First-principles data

formula, space group, theory, K0 [GPa], measured
C15 TaV2, "Fd-3m, no. 227", "r2SCAN, Reuss's bound at 300 K", 202, "bulk modulus 194 GPa (C15, 298 K)"
spinel zinc thiochromite, "Fd-3m, no. 227", B3LYP, 86, "bulk modulus 96 GPa (300 K, synchrotron powder XRD in a diamond anvil cell with helium)"
chalcopyrite silver gallium sulfide, "I-42d, no. 122", r2SCAN0, 70, bulk modulus 66.8 GPa
La2Zr2O7, Fd-3m, SCAN, 170, "bulk modulus 171 GPa (pyrochlore, 298 K, value for fully dense material, ultrasonic pulse-echo)"